Calculated properties

N12-SX run on Li2SrSnTe2Se2 (space group Fmm2) finished: calculated lowest direct bandgap = 1.749 eV
HSE06 run on CsCuC₂ (space group P4₂/mmc), +0.75% uniaxial strain along [110] finished: calculated lowest direct bandgap = 2.857 eV
HSE06 run on InAl2GaAs2Sb2 (space group Pm) finished: calculated lowest direct bandgap = 0.727 eV
SCAN run on wolframite-type MgMoO₄ (space group P2/c) finished: calculated lowest direct bandgap = 2.930 eV; vs measured: MgMoO4 (C2/m): band gap = 4.97 eV (single crystal, optical absorption edge)
LDA run on In2AlN3 (space group P-3m1), +0.8% biaxial strain in the (0001) plane finished: calculated lowest direct bandgap = 1.131 eV
HLE17 run on ZnTiN₂ (space group I4̄2d) finished: calculated lowest direct bandgap = 2.856 eV
HSE06 run on HfO₂ (space group Pca2₁), +1% biaxial strain in the (100) plane finished: calculated lowest direct bandgap = 6.311 eV; vs measured: unstrained HfO2 (phase not stated): smallest direct gap = 5.9 eV
r2SCAN+rVV10 run on Ga₂Al₃P₃As₂ (space group R3m), -1% biaxial strain in the (0001) plane finished: calculated lowest direct bandgap = 1.938 eV
HSE06 run on AlPS₂Se₂ (space group P1) finished: calculated lowest direct bandgap = 3.153 eV
AM05 run on Cd₄Zn₂Se₅Te (space group P3m1), at 0.5 GPa (remark: doubtful: the gap is so narrow that the bands may be crossed or inverted) finished: calculated lowest direct bandgap = 0.043 eV
HSE06+D3(BJ) run on W2MoS6 (space group Cm), +2.4% biaxial strain in the (001) plane, other dimensions held finished: calculated lowest direct bandgap = 1.954 eV, strain energy per atom = 11.02 meV per atom, mean biaxial stress (tension positive) = 4.123 GPa
SCAN0 run on AlBP2 (space group P3m1), -2% uniaxial strain along [11-20] finished: calculated lowest direct bandgap = 2.950 eV